Simulation summary

- TaIrCuAl (F-43m): PET-OMAD-S (machine-learned potential) (remark: without LO-TO splitting) highest zone-center phonon 276 cm-1
- GeS2 (germanium disulfide) (I-42d, tetragonal): HSE06 (remark: without LO-TO splitting) highest zone-center phonon 411 cm-1
- CaAl3Ge (Cm, monoclinic): PBEsol (remark: without LO-TO splitting) highest zone-center phonon 358 cm-1
- Ti6CN5 (P-6m2, hexagonal): PBEsol (remark: without LO-TO splitting) highest zone-center phonon 647 cm-1
- wurtzite magnesium selenide (P63mc, hexagonal), under biaxial strain of +2% in the (0001) plane, other dimensions fixed: PBEsol+D3(BJ) (remark: without LO-TO splitting) highest zone-center phonon 283 cm-1
- MgNi5 (Cmmm): MACE-MPA-0 (machine-learned potential) (remark: without LO-TO splitting) highest zone-center phonon 317 cm-1
- SO2 (sulfur dioxide) (P212121, orthorhombic), pressurized to 2 GPa: r²SCAN+D3(BJ) (remark: without LO-TO splitting) highest zone-center phonon 1329 cm-1 [experimental value: SO2 (Aea2) at ambient pressure: highest zone-centre phonon 1322 cm⁻¹ (infrared absorption)]
- WAlO4 (Cmmm, orthorhombic), -1% biaxial strain parallel to (001): HSE06 (remark: without LO-TO splitting) highest zone-center phonon 927 cm-1